cubic Nb3Al2C (niobium aluminum carbide) (space group P4132), (211)-oriented surface by r2SCAN meta-GGA → work function φ 3.78 eV
cubic Eu3HgO (europium mercury oxide) (space group Pm-3m), (110)-oriented surface by r2SCAN meta-GGA → work function φ 2.53 eV
Sr3In2P4 (space group Pnnm), (100) surface by r2SCAN meta-GGA → γ_surf 0.62 J/m²
monoclinic CdAsO2Cl (space group P21/m) by r²SCAN+rVV10 → calculated band-gap energy 3.08 eV
monoclinic Pb4(CO3)Br6·H2O (space group P21/m), gap: HSE06, wavelength: 589, thickness: 500 by r²SCAN with spin-orbit coupling, by independent particles and with the shift to HSE06's gap, at 589 nm → n(589 nm) with SOC (for ħω < direct E_g) 2.45, birefringence at 589 nm (if below the direct band gap, with SOC) 0.091
AgAlO2 (space group Pna21) by HSE06 hybrid DFT → calculated band-gap energy 2.37 eV [experiment: band gap = 2.83 eV]
monoclinic Gd5Si2BO13 (space group Pm) by r2SCAN meta-GGA → calculated band-gap energy 4.31 eV
Na2Mn2C12O12·2H2O (space group P21/c) by r2SCAN meta-GGA → elastic shear modulus 20 GPa, modulus of elasticity in tension 51 GPa
cubic Sc6In2N (scandium indium nitride) (space group Fm-3m) by r²SCAN+rVV10 → E_f -0.85 eV atom⁻¹
tetragonal Sr3Mn2O6 (strontium manganese oxide) (space group I4/mmm) by r2SCAN meta-GGA → max. atomic moment 2.96 μB, magnetic polarization J 0.00 T, energy gain of the FM state over the most stable alternative spin configuration -73 meV per magnetic atom
monoclinic Ag2CdSiTeS3 (space group Cm), silicon-on-tellurium antisite defect (Si_Te) by the study of a defect (r²SCAN, along one configuration coordinate) → full width at half-maximum (FWHM) of the defect-related PL band at 300 K 0.28 eV, HR factor of the defect 8.1
CaYBiSe4 (space group Pnma) by r²SCAN+rVV10 → E_b (hydrogenic acceptor) 37.3 meV, orbit radius of an acceptor-bound hole in the hydrogenic model 8.3 angstrom, hydrogenic donor binding energy 18.2 meV, orbit radius of a donor electron in the hydrogenic model 16.4 angstrom, static dielectric constant for point-charge screening 23.7
tetragonal Ca-Sc-Rh compound CaSc4Rh5 (space group P4/mmm) by r2SCAN meta-GGA → elastic shear modulus 56 GPa, modulus of elasticity in tension 146 GPa
(210)-oriented cubic antiperovskite Sr3SnO surface by r2SCAN meta-GGA → work function φ 2.68 eV
monoclinic Mg3In2S6 (magnesium indium sulfide) (space group C2) by DD-r²SCANH with spin-orbit coupling → calculated band-gap energy 2.46 eV
monoclinic sodium trithiocarbonate (space group C2/c) by HSE06 hybrid DFT → E_f -0.52 eV atom⁻¹
monoclinic Cu2ZnSiSe3S (space group Cm) by an optimally tuned hybrid with spin-orbit coupling → calculated band-gap energy 1.97 eV
tetragonal CuCd2GaS4 (copper cadmium gallium sulfide) (space group I-42m), elements: metals by r2SCAN meta-GGA → minimum site-exchange energy of two unlike atoms 0.16 eV
tetragonal Y10S19 (yttrium sulfide) (space group P42/n) by HSE06 hybrid DFT → calculated band-gap energy 1.22 eV
tetragonal Al2CTe (space group I-42d) by r2SCAN meta-GGA → volume per atom 18.6 Å3/atom
monoclinic Ba-Sn-Bi compound BaSn2Bi (space group Cm) by r2SCAN meta-GGA → equilibrium crystal shape (ECS) elongation 1, degree of flatness of the equilibrium particle shape 1.159, area fraction of the dominant facet family in the Wulff shape 26 %, average surface energy γ_avg of the Wulff particle 0.39 J/m², ΔE_f (5 nm particle) -0.401 eV atom⁻¹, equilibrium crystal shape (ECS) sphericity Ψ 0.94
(103)-oriented tetragonal Pd-Pt compound Pd2Pt3 surface (space group I4/mmm) by r2SCAN meta-GGA → γ_surf 1.76 J/m²
AgMg2InS4 (space group Cmmm) by r²SCAN+rVV10 → elastic shear modulus 43 GPa, modulus of elasticity in tension 110 GPa
orthorhombic RbAs (rubidium arsenide) (space group P212121) by r²SCAN+rVV10 → K_0 18 GPa
monoclinic MgZn2Te3 (magnesium zinc telluride) (space group Cc), ruthenium substitutional on magnesium (Ru_Mg) by the study of a defect in HSE06 (with r²SCAN+rVV10's lattice and size correction) → HSE06 donor ionization energy 2.02 eV, defect acceptor ionization energy E_A − E_V calculated with HSE06 1.19 eV, deepest defect energy level above the VBM or below the CBM, whichever is closer (DFT-HSE06) 1.19 eV
Mn2Si (space group I4/mmm), (001) surface by r2SCAN meta-GGA → work function φ 4.76 eV
Sr2FeAl3O8 (space group P21) by r²SCAN+U → calculated band-gap energy 3.63 eV
SrRh2 (space group Fd-3m), (111) surface by r2SCAN meta-GGA → hydrogen adsorption energy calculated with the r²SCAN functional -0.83 eV, r2SCAN E_ad(CO) -3.36 eV, r²SCAN adsorption energy difference ΔE_H − ΔE_CO 2.53 eV
Y2ZrO5 (space group Cmc21) by r2SCAN meta-GGA → E_f -3.81 eV atom⁻¹
tetragonal Ti4Co4Ge7 (titanium cobalt germanide) (space group I4/mmm) by GGA-PBEsol → theoretical density 7.65 g/cm3, decomposition energy ΔE_d (compound minus competing phases) -13 meV/atom, DOS(E_F) 0.61 per eV per atom
In36RuTe18Se17 (space group P3m1) by HSE06 hybrid DFT → calculated band-gap energy 0.00 eV
orthorhombic Dy-Co-Cd compound DyCoCd (space group Cmcm) by r2SCAN meta-GGA → volume per atom 20.6 Å3/atom